| Formula | Space group | System | Theory | Remark | Result | measured |
|---|---|---|---|---|---|---|
| CuCoSnS₄ | Imma, No. 74 | - | r2SCAN with spin–orbit coupling | The undoped crystal's own electrons and holes change the coefficient by 10 μV/K or more up to 10¹⁹ per cm³ at 600 K and up to 10²⁰ at 900 K, and the second set's often at heavier doping and lower temperature too. Those values, of which some even have their sign reversed, hang on the gap, and on giving electrons and holes the same relaxation time. r2SCAN usually makes a gap too narrow | undoped conductivity over relaxation time (c, 300 K) 9.8e-05 ×10¹⁸ per Ω m s; undoped conductivity over relaxation time (c, 600 K) 0.065 ×10¹⁸ per Ω m s; undoped conductivity over relaxation time (c, 900 K) 0.71 ×10¹⁸ per Ω m s | - |
| Li2SrTa2O7 | Cmcm | at 300 K | r2SCAN | - | median speed (heat carriers along the best direction) 2.4 km/s; median lifetime (heat carriers along the best direction) 3.8 ps | - |
| BiCrO3 | C2/c | - | r2SCAN+U | - | calculated band gap 2.01 eV | band gap 1.4 eV (monoclinic distorted perovskite, powder, soft X-ray emission and absorption) |
| Sm4O4Se3 | Amm2 | at 300 K | r2SCAN | - | lattice thermal conductivity (a) 5.5 W/(m K); lattice thermal conductivity (b) 6.9 W/(m K); lattice thermal conductivity (c) 2.8 W/(m K) | - |